Calculated properties

Formula & Space group & Case & Theory & Remark & Result & expt. \\
\hline
Ti$_{3}$Fe$_{2}$Zn & P4/mmm & - & r2SCAN+rVV10 & - & N(E) within ~0.4 eV of E$_{F}$ 0.466 states/eV per atom & - \\
Co3MgC & Pm-3m & on the lattice of Co3ZnC & HSE & - & magnetic moment per atom 1.00 Bohr magnetons per atom & - \\
MnCo & Pm-3m & - & optB88-vdW+SOC & - & N(E) within ~0.2 eV of E$_{F}$ 0.899 states/eV per atom; max. atomic spin moment m$_{s}$ 2.797 μB; maximum on-site orbital magnetic moment (absolute value) 0.041 μB & - \\
CaAuMgSi$_{2}$ & I$\bar{4}$m2 & - & rev-vdW-DF2 & - & N(E) within ~0.2 eV of E$_{F}$ 0.216 states/eV per atom; shear modulus (VRH average) 46.18 GPa; Young's modulus E in the Hill approximation 115.2 GPa; c$_{11}$ 130.2 GPa; c$_{12}$ 40.86 GPa; c$_{13}$ 46.79 GPa & - \\
ordered Cd$_{0.2}$Zn$_{0.8}$Se & R3m & -2.25% (0001) biaxial strain & rev-vdW-DF2 & - & theoretical lowest direct bandgap 0.659 eV & Cd0.2Zn0.8Se (alloy, zincblende, F-43m): band gap 2.37 eV (film, 300 K, spectroscopic ellipsometry) \\
SnPbSi$_{2}$O$_{8}$ & Cmm2 & - & GGA-PBEsol & - & transverse wave speed c$_{T}$ in a polycrystalline solid 3.953 km/s; θ$_{D}$ from elastic constants 603.1 K & - \\
RaPbSeO6 & P312 & - & r²SCAN & - & softest optical mode frequency at q = 0 (negative if unstable) 76.22 cm-1; direction-averaged optical dielectric constant 3.816; n$_{∞}$ (orientational average) 1.954 & - \\
BaTiN2 & I-42d & - & GGA-PBEsol & - & static dielectric constant κ 21.7 & - \\
gray antimony (Sb) & - & - & GGA-PBEsol & - & volume 30.0 A^3/atom & volume 30.14 Å³/atom (diffraction) \\
LaYH$_{4}$ & P4/mmm & (1,1) superlattice & BEEF-vdW & - & N(E) within ~0.4 eV of E$_{F}$ 0.294 states/eV per atom; direction-averaged Drude plasma frequency 3.802 eV; ab-plane unscreened plasma frequency 3.790 eV; c-axis Drude plasma frequency 3.825 eV; direction-averaged ρλ 17.43 10⁻¹⁶ Ω m²; (ρλ)_ab 17.17 10⁻¹⁶ Ω m² & - \\
sodium bismuth sulfide (NaBiS$_{2}$) & I4$_{1}$/amd & - & HSE & - & theoretical lowest direct bandgap 1.301 eV & NaBiS2 (alloy, Fm-3m): band gap 1.4 eV (nanostructure, optical absorption) \\
BeHgSi$_{2}$P$_{4}$ & I$\bar{4}$ & - & PET-MAD-S 1.6 (machine-learned potential) & - & shear modulus (VRH average) 52.22 GPa; Young's modulus E in the Hill approximation 131.0 GPa; c$_{11}$ 136.6 GPa; c$_{12}$ 64.37 GPa; c$_{13}$ 65.06 GPa; c$_{33}$ 136.8 GPa & - \\
MnFe$_{2}$Ni & I4/mmm & - & PET-OMat-S (machine-learned potential) & - & shear modulus (VRH average) 84.08 GPa; Young's modulus E in the Hill approximation 214.3 GPa; c$_{11}$ 222.0 GPa; c$_{12}$ 138.6 GPa; c$_{13}$ 124.2 GPa; c$_{33}$ 211.5 GPa & - \\
Cs$_{2}$RbRhF$_{6}$ & R$\bar{3}$ & - & r²SCAN & doubtful; without LO-TO splitting & top zone-centre optical mode 541 cm-1 & - \\
CsC$_{2}$O$_{2}$ & C2/m & +2.4% uniaxial deformation along [010] & MS1 & doubtful: it relaxed to a cell whose proportions differ from the given one's by over 8% & theoretical lowest direct bandgap 3.456 eV & - \\
fergusonite lanthanum niobate & - & -1.6% uniaxial deformation along [001] & r2SCAN+rVV10+SOC & - & theoretical lowest direct bandgap 4.348 eV & LaNbO4 (C2/c): optical gap 4.35 eV (from a fit that allows for excitons, at an unstated temperature, by diffuse reflectance, on a powder) \\